{"compound": "RbCSeF3", "space_group": "P2_1/c, no. 14", "method": "r2SCAN", "shear modulus (Hill average) [GPa]": 3.73, "Young's modulus (Hill average) [GPa]": 10.06, "Poisson's ratio (Hill average)": 0.349, "longitudinal speed of sound in a polycrystal [km/s]": 2.320, "transverse speed of sound in a polycrystal [km/s]": 1.119}
{"compound": "AlP (aluminum phosphide)", "space_group": "P-6m2, no. 187", "method": "r2SCAN+rVV10", "remark": "doubtful: it relaxed to a cell whose proportions differ from the given one's by over 8%", "shear modulus (Hill average) [GPa]": 21.79, "Young's modulus (Hill average) [GPa]": 57.15, "elastic constant C11 [GPa]": 198.1, "elastic constant C12 [GPa]": 133.5, "elastic constant C13 [GPa]": 15.06}
{"compound": "Ti3CN2", "space_group": "P-3m1, no. 164", "method": "MACE-MPA-0 (machine-learned potential)", "shear modulus (Hill average) [GPa]": 194.2, "Young's modulus (Hill average) [GPa]": 471.3, "elastic constant C11 [GPa]": 525.1, "elastic constant C12 [GPa]": 138.5, "elastic constant C13 [GPa]": 158.6, "elastic constant C33 [GPa]": 503.6}
{"compound": "gallium aluminum phosphide (GaAl2P3)", "space_group": "P3m1, no. 156", "method": "PBEsol", "shear modulus (Hill average) [GPa]": 48.03, "Young's modulus (Hill average) [GPa]": 121.5, "elastic constant C11 [GPa]": 159.7, "elastic constant C12 [GPa]": 54.53, "elastic constant C13 [GPa]": 44.93}
{"compound": "BaAu3Ga4", "space_group": "P4/mmm", "method": "PET-OMat-S (machine-learned potential)", "shear modulus (Hill average) [GPa]": 17.86, "Young's modulus (Hill average) [GPa]": 48.81, "elastic constant C11 [GPa]": 100.2, "elastic constant C12 [GPa]": 37.34, "elastic constant C13 [GPa]": 48.38, "elastic constant C33 [GPa]": 80.19}
{"compound": "Mg2HfSnO6", "space_group": "R3", "method": "PBE", "shear modulus (Hill average) [GPa]": 88.48, "Young's modulus (Hill average) [GPa]": 223.5, "elastic constant C11 [GPa]": 284.0, "elastic constant C12 [GPa]": 110.8, "elastic constant C13 [GPa]": 93.17}
{"compound": "Mn2SeTe", "space_group": "P-6m2", "method": "SevenNet-l3i5 (machine-learned potential)", "shear modulus (Hill average) [GPa]": 24.26, "Young's modulus (Hill average) [GPa]": 63.43}
{"compound": "ScHf2Nb", "space_group": "Pmm2", "method": "MACE-MPA-0 (machine-learned potential)", "shear modulus (Hill average) [GPa]": 36.67, "Young's modulus (Hill average) [GPa]": 99.19, "Poisson's ratio (Hill average)": 0.352, "longitudinal speed of sound in a polycrystal [km/s]": 4.090, "transverse speed of sound in a polycrystal [km/s]": 1.953, "elastic Debye temperature [K]": 235.7}
{"compound": "B2 AlRh", "method": "CHGNet 0.3.0 (machine-learned potential)", "shear modulus (Hill average) [GPa]": 44.56, "Young's modulus (Hill average) [GPa]": 121.4, "elastic constant C11 [GPa]": 188.3, "elastic constant C12 [GPa]": 126.2, "elastic constant C44 [GPa]": 56.78, "Poisson's ratio (Hill average)": 0.362}
{"compound": "RbI (rubidium iodide)", "space_group": "P6_3/mmc, no. 194", "system": "under an applied pressure of 1 GPa", "method": "PET-MAD-S 1.6 (machine-learned potential)", "shear modulus (Hill average) [GPa]": 5.72, "Young's modulus (Hill average) [GPa]": 15.25, "elastic constant C11 [GPa]": 17.97, "elastic constant C12 [GPa]": 12.99, "elastic constant C13 [GPa]": 12.78, "elastic constant C33 [GPa]": 26.42, "observed": "RbI (NaCl structure, Fm-3m) at ambient pressure: Young's modulus 13.04 GPa (polycrystal, 298 K, Voigt-Reuss-Hill average of single-crystal constants, from single-crystal elastic constants); RbI (rock salt, Fm-3m) at ambient pressure: shear modulus 5.02 GPa (300 K, Hill average of measured single-crystal constants, ultrasonic pulse)"}
{"compound": "ordered Ga0.5Al0.5Sb", "space_group": "F-43m, no. 216", "method": "MACE-MPA-0 (machine-learned potential)", "shear modulus (Hill average) [GPa]": 25.71, "Young's modulus (Hill average) [GPa]": 66.13, "highest zone-centre vibration of the computed cell [cm⁻¹]": 287.1, "energy relative to the P-4m2 order [meV/atom]": 1.271, "Poisson's ratio (Hill average)": 0.286, "Vickers hardness (empirical estimate) [GPa]": 3.882, "observed": "Ga0.5Al0.5Sb (alloy, F-43m): Knoop hardness 335 kgf/mm² (polycrystal)"}
{"compound": "rutile ZnF2", "space_group": "P42/mnm", "method": "PBEsol", "shear modulus (Hill average) [GPa]": 35.81, "Young's modulus (Hill average) [GPa]": 96.95, "elastic constant C11 [GPa]": 125.2, "elastic constant C12 [GPa]": 95.77, "elastic constant C13 [GPa]": 93.64, "observed": "shear modulus 39.37 GPa (rutile, 296 K, Hill average from single-crystal elastic constants, ultrasonic pulse), C11 125.5 GPa, C12 91.8 GPa, C13 83 GPa"}
{"compound": "TaWMo2As4", "space_group": "Pmm2", "method": "PET-MAD-S 1.6 (machine-learned potential)", "shear modulus (Hill average) [GPa]": 114.2, "Young's modulus (Hill average) [GPa]": 282.5, "Poisson's ratio (Hill average)": 0.237, "longitudinal speed of sound in a polycrystal [km/s]": 5.540, "transverse speed of sound in a polycrystal [km/s]": 3.254, "elastic Debye temperature [K]": 422.0}
{"compound": "Cd2SnGeO6", "space_group": "R3, no. 146", "method": "MACE-MPA-0 (machine-learned potential)", "shear modulus (Hill average) [GPa]": 74.51, "Young's modulus (Hill average) [GPa]": 192.3, "elastic constant C11 [GPa]": 298.2, "elastic constant C12 [GPa]": 133.2, "elastic constant C13 [GPa]": 91.94, "elastic constant C33 [GPa]": 192.1}
{"compound": "Ba3LaBi2", "space_group": "Immm", "method": "MACE-MPA-0 (machine-learned potential)", "shear modulus (Hill average) [GPa]": 13.95, "Young's modulus (Hill average) [GPa]": 34.83}
{"compound": "ordered Sc0.75Ga0.25N", "space_group": "I4/mmm, no. 139", "method": "PBE", "shear modulus (Hill average) [GPa]": 135.1, "Young's modulus (Hill average) [GPa]": 329.2, "elastic constant C11 [GPa]": 342.4, "elastic constant C12 [GPa]": 111.7, "elastic constant C13 [GPa]": 127.8}